Calculated properties

Crystal  Symmetry  System  Functional  Remark  Result  lab value
YFe3  R-3m  -  DFT (PBEsol)  -  density of states within about 0.4 eV of the Fermi level 1.036 states/eV per atom; spin polarisation near the Fermi level -15.04 %; largest spin moment on one atom 2.207 μB  ordered moment 1.77 μB (polycrystal, for Fe, 2 K, mean over Fe sites)
(110)-oriented KLi2NaTe2 surface  Pmma  film thickness 4.6 Å  HSE06 hybrid DFT  -  calculated smallest direct gap 2.805 eV  -
(111)-oriented dipotassium hexachlorotungstate surface  Fm-3m  film thickness 11.5 Å  DFT (PBE)  -  surface energy 0.06 J/m2  -
(001)-oriented tin(IV) sulfide surface  Fd-3m  film thickness 7.8 Å  DFT (PBEsol)  -  surface energy 0.39 J/m2  -
lithium aluminum disulfide  C2  -  PBEsol+D3  -  volume 17.7 Å³/atom  -
Ge6PbSi5  P3m1  Bi_Ge center (site 2 of 6), substituted fraction x = 1/18  LAK  doubtful: it includes the strain energy of another functional's geometry  substitution energy 1.73 eV  -
GeBiScTe4  -  neutral Sc vacancy in a sheet, 28-atom cell, from the pure elements  PET-OMat-S (machine-learned potential)  doubtful: the cell, or its vacuum, may be too small for this result  formation energy 3.57 eV  -
iridium dioxide  P42/mnm  Va_Ir^{×} center, supercell size: 24 atoms  DFT (PBE)  -  density of states within about 0.4 eV of the Fermi level 0.542 states/eV per atom  -
(110)-oriented β-YDS surface  -  film thickness 5.4 Å  DFT-LDA  -  electron affinity 2.61 eV  -
AsCs2PZr  Immm  -  DFT-LDA  -  density of states within about 0.2 eV of the Fermi level 1.126 states/eV per atom  -
AgBiO2  R-3m  -  DFT (PBE)  -  elastic constant C44 9.24 GPa; Poisson's ratio (Hill average) 0.395; longitudinal speed of sound in a polycrystal 3.853 km/s; transverse speed of sound in a polycrystal 1.606 km/s; elastic Debye temperature 202.9 K  -
In3GaTe2Se2  C2  (100) surface, 8.1 Å film  DFT-LDA  doubtful: the cells may differ in a second way, such as a distortion that only some of them made, so their differences needn't come from the stated change  electron affinity 4.67 eV  -
(10-10)-oriented PdPtSi surface  P-62m  film thickness 22.4 Å  DFT (PBE)  -  mean distance to the nearest neighbour 2.442 Å; distance between the film's outermost nuclei 20.88 Å; shortest distance between two atoms 2.352 Å  -
In4SSe3  Pm  -  r2SCAN+rVV10  -  calculated smallest direct gap 0.884 eV  -
C4NbSi3  P3m1  Ga_Nb center, substituted fraction x = 1/4  PET-OMat-S (machine-learned potential)  -  substitution energy 0.08 eV  -
GeSi  Imm2  Ge_Si^{×} center, supercell size: 32 atoms, chemical potential limit: Ge-rich  RPBE  doubtful: it includes the strain energy of another functional's geometry  formation energy 0.32 eV  -